Calculated properties

- rock-salt SnSe: SCAN+rVV10 average volume per atom 27 Å3/atom; vs lab value: volume = 27.27 Å³/atom (diffraction)
- ordered Mg0.4Cd0.6Se (space group I-4m2): GGA-PBEsol B0 50 GPa
- ordered Rb0.2Cs0.8F (space group C2/m): GGA-PBEsol frequency of the highest optical mode at Γ in the computed cell 204.5 cm^-1
- Cd6S5Se (space group Pmm2): HSE computed lowest direct bandgap 1.874 eV
- Sc6NiRu2Ir3 (space group C2/m): CHGNet 0.3.0 (machine-learned potential) (remark: without LO-TO splitting) highest optical phonon frequency at Γ 181 cm^-1
- ordered Na0.5Li0.5MgI3 (space group Cm): r²SCAN mean Mg-site bond distance (CN = 4) 2.752 Å
- BaAu2Ge2 (space group I4/mmm): r²SCAN electronic density of states near the Fermi level (within about 0.2 eV) 0.355 states/eV per atom, ħω_p (directional average) 5.228 eV, in-plane Drude plasma frequency 4.974 eV, intraband plasma frequency ωp (E ∥ c) 5.702 eV, orientation-averaged ρλ product 15.25 10⁻¹⁶ Ω m², (ρλ)_ab 16.13 10⁻¹⁶ Ω m²
- Ba2TiMnO6 (space group Fm-3m): GGA-PBEsol (remark: not the ground state) lowest q = 0 optical phonon frequency ν_opt (minus sign if imaginary) -53.39 cm^-1